First-principles data

Q: What does PBE give for a (001) slab of α-manganese sulfide (20.4 Å thin film) (remark: not the ground state)?
A: The ⟨dNN⟩ is 2.523 Å, the film thickness measured between the outermost atomic centers is 18.04 Å and the shortest nearest-neighbor distance is 2.499 Å.

Task: estimate the PBE result for a neutral hydrogen interstitial defect in fcc copper (27-atom supercell, elemental reference states) (remark: doubtful: it includes the strain energy of another functional's geometry).
Answer: defect formation enthalpy ΔHf 0.4 eV

Task: estimate the LDA result for BaSrCa4F12 (C2/m, #12).
Answer: mixing enthalpy with respect to Immm BaCa2F6 and Immm SrCa2F6 2.578 meV/atom

Task: estimate the PBEsol result for a (10-11) slab of Fe2Ni (P-3m1, #164) (9.9 Å thin film).
Answer: DOS near EF (about ±0.2 eV) 1.198 states/eV per atom, spin polarization near the Fermi level -62.65 % and maximum local spin moment 2.789 μ_B

Q: What does PBEsol give for thortveitite-type indium germanate (C2/m, #12)?
A: The a-axis length is 6.646 Å, the lattice parameter b is 8.847 Å and the c-axis length is 4.956 Å.
Measurements on it find a = 6.647, b = 8.773, c = 4.918 Å (300 K, X-ray diffraction, on the paper's own axes).

Task: estimate the PBEsol result for a palladium-on-iridium substitution in ThIr3B2 (P6/mmm, #191) (1 out of 18).
Answer: substitution energy E_sub 0.4 eV

Task: estimate the PET-MAD-S 1.6 (machine-learned potential) result for 15R-zinc sulfide.
Answer: average volume per atom 20 A^3/atom
Experimentally, it has a volume of 19.85 Å³/atom (15-layer polytype, diffraction).

Q: What does LDA give for a slab model of the (100) surface of zirconia (thickness t ≈ 8 Å)?
A: The calculated smallest direct gap is 3.503 eV.

Task: estimate the PBE+D3(BJ) result for InAl3O6 (R3, #146).
Answer: hole conductivity effective mass (directional harmonic mean) 2.132 m_0

Q: What does PBEsol give for PTaO4 (Cmmm, #65)?
A: The a-axis length is 6.471 Å, the lattice parameter b is 6.546 Å, the c-axis length is 2.684 Å, the ρ is 8.060 g/cm³, the ⟨dNN⟩ is 1.767 Å and the average nearest-neighbor distance around Ta (CN = 6) is 2.090 Å.

Q: What does r2SCAN give for a (010) slab of InGaAl2N4 (Cm, #8) (6.5 Å thin film)?
A: The ionization energy is 5.7 eV.

Q: What does PBEsol give for an antimony-on-tellurium substitution in zinc-blende beryllium telluride (1 out of 16) (remark: doubtful)?
A: The substitution energy E_sub is 1.7 eV.